First-principles data

crystal  symmetry  case  experimental value  theory  remark  result
KAgH3  I4/mmm  -  -  vdW-DF2  -  Debye temperature (elastic) 246.9 K
PtAl5  P-3m1  on the lattice of NiAl5  -  PBEsol  -  electronic density of states near the Fermi level (within about 0.2 eV) 0.355 states/eV per atom; Voigt–Reuss–Hill shear modulus 48.83 GPa; Young's modulus E in the Hill approximation 131.1 GPa; C11 209.9 GPa; C12 113.4 GPa; C13 90.31 GPa
RuPd2Au6  Immm  -  -  PBEsol  -  E_form 0.12 eV per atom
HfPdFeGa  I-4m2  +3.6% shear strain between [001] and [110]  -  PBEsol  -  nearest-neighbor distance averaged over all atoms 2.632 Å; d_min(Ga–first shell) 2.620 Å; longest Ga–neighbour distance in the first coordination sphere 2.727 Å
α-CF4  C2/c  -  -  r²SCAN+D3(BJ)  doubtful: two programs disagree under rVV10  directional harmonic mean hole mass ⟨1/m_h*⟩⁻¹ 8.468 m₀
LaCrO4  I41/a  on the lattice of LaMoO4  -  r²SCAN  -  total magnetic moment per atom 0.17 Bohr magnetons per atom
Nb4VRh5  P4/mmm  +1.5% biaxial strain in the (001) plane  -  LDA  -  electronic density of states near the Fermi level (within about 0.2 eV) 0.943 states/eV per atom
C20H8S2  P21/c  -  -  rVV10  without LO-TO splitting  highest Γ-point phonon frequency 3112 cm^-1
KHg2F5  Immm  -  -  HSE06+BSE  -  lowest direct exciton binding energy 0.882 eV; refractive index n at 589 nm with electron-hole interaction 1.868
RbKZnS  F-43m  -  -  PBEsol  -  average electron effective mass 0.40 m₀
HfSnO4  P-4m2  -  -  PBEsol+SOC  -  theoretical minimum direct band gap 2.068 eV
Gd4BiSbO4  P4/mmm  -  -  r²SCAN  -  total magnetic moment per atom 2.80 Bohr magnetons per atom
Ge3Se  Cmcm  -  -  r²SCAN  -  volume 20.6 A^3/atom
NbAs2  C2/m  -2% biaxial strain in the (100) plane  unstrained NbAs2 (C2/m): volume 18.01 Å³/atom (295 K, diffraction)  PBEsol  -  volume 17.2 A^3/atom
Mn2Ga5  P4/mbm  +1.2% biaxial strain in the (110) plane  unstrained Mn2Ga5 (P4/mbm): volume 15.19 Å³/atom (293 K, diffraction)  MACE-MPA-0 (machine-learned potential)  -  volume 15.3 A^3/atom
HfSn3S7Se  R3m  -2.4% biaxial strain in the (0001) plane, other dimensions held  -  TASK  -  theoretical minimum direct band gap 1.449 eV
K2Ti4O9  C2/m  at 16 GPa  -  r²SCAN+D3(BJ)  -  volume 11.3 A^3/atom
Pd6NiAg  P4/mmm  +0.5% uniaxial strain along [001]  -  WC  -  theoretical bandgap 0.00 eV
Mn3CoGa4  P4/mmm  -  -  PET-OMat-S (machine-learned potential)  -  volume 13.1 A^3/atom
Ti2NbCoSi4  Pmmm  -  -  PBEsol  -  volume 13.6 A^3/atom
Al3Te2Se2  C2/m  +1.5% biaxial strain in the (100) plane  -  r²SCAN+rVV10  -  electronic density of states near the Fermi level (within about 0.2 eV) 0.221 states/eV per atom
Ag3HfF7  Cm  +2.4% uniaxial strain along [100]  -  r²SCAN  -  average electron effective mass 0.65 m₀
C5H12N2S  P21/c  at 0.5 GPa  -  rVV10  without LO-TO splitting  highest Γ-point phonon frequency 3238 cm^-1
CoPdNiSi6  P3m1  -  -  MACE-MPA-0 (machine-learned potential)  -  C44 44.50 GPa; Poisson's ratio (Voigt–Reuss–Hill average) 0.381; longitudinal sound speed in the polycrystalline material 6.651 km/s; transverse wave speed c_T in a polycrystalline solid 2.914 km/s; Debye temperature (elastic) 404.6 K